First-principles data

PW91 gives CdMg3O4 (space group Cm) a volume of 13.5 Å³/atom.
GGA-PBE gives Sr₂BaO₃ (space group P3̄m1, trigonal) (P3m1-ordered, unlike-pair fraction 17%) (remark: doubtful: it includes the strain energy of another functional's geometry) an energy relative to the P-3m1 order with 33% unlike pairs of -0.364 meV/atom.
PBE+D3(BJ) predicts that AlInSb₂ (space group P6̄m2, hexagonal) has a theoretical band gap of 0.00 eV.
r²SCAN gives RuWO5 (space group Amm2) (+2.25% biaxial strain in the (010) plane) a longest distance from Ru to its first shell of neighbours of 2.130 Å and a strain normal to the (010) plane of -0.993 %.
r²SCAN predicts that AlGa₂ScO₆ (space group Cm, monoclinic) (remark: doubtful: it includes the strain energy of another functional's geometry) has an energy of formation of -2.76 eV/atom.
LAK predicts that a nanosheet of Sn₃Se₅S (biaxially strained in plane by -1%) has a theoretical smallest direct gap of 1.720 eV.
HSE predicts that NiO₈ICl (space group R3, rhombohedral) has a net moment of 0.18 μB/atom.
MACE-MPA-0 (machine-learned potential) gives Ag₃Li₃PAs (space group P3m1, trigonal) an energy of formation of -0.31 eV/atom.
PET-OMat-S (machine-learned potential) predicts that Ni₂GeSi (space group P2₁, monoclinic) has a bulk modulus of 144 GPa.
GGA-PBEsol gives Mg6Sb3As (space group R-3m) a volume of 27.3 Å³/atom.
DFT-LDA predicts that NiAs-type molybdenum mononitride (remark: doubtful) has a mean Fermi velocity of 3.719 10⁵ m/s.
GGA-PBEsol gives kesterite Cu2ZnSnSe4 (space group I-4) (-1.2% biaxial strain in the (001) plane) a lattice constant a of 5.598 Å, a lattice constant c of 11.50 Å, a density of 5.778 g/cm³, a mean distance to the nearest neighbour of 2.416 Å, a shortest distance from Sn to its first shell of neighbours of 2.582 Å and a longest distance from Sn to its first shell of neighbours of 2.582 Å. As measured, unstrained Cu2ZnSnSe4 (I-4) has a = 5.692, c = 11.344 Å (powder X-ray diffraction) and a density of 5.67 g/cm³.
r²SCAN predicts that Ruddlesden-Popper MnSr₂O₄ (under uniaxial strain of +2% in the [110] direction) has a hole mass (harmonic mean over directions) of 2.377 m_e, a largest spin moment on one atom of 2.745 μB, an energy relative to the unstrained cell of 3.410 meV/atom and a uniaxial stress, positive in tension of 4.479 GPa. When unstrained MnSr2O4 (K2NiF4 type, I4/mmm) is measured, the ordered moment is 2.42 μB (for Mn, along c, neutron diffraction).
HSE06@PBE gives calcite-type aluminum orthoborate (space group R3̄c, rhombohedral) a theoretical band gap of 7.91 eV.
GFN1-xTB (tight binding) gives SnSi₉ (space group I4̄m2, tetragonal) (under uniaxial strain of +1% in the [001] direction, other dimensions fixed) a lowest optical phonon at the zone centre (negative if imaginary) of 56.34 cm⁻¹.
HSE predicts that La2ZrN2S2 (space group P-6m2) has a theoretical band gap of 1.14 eV.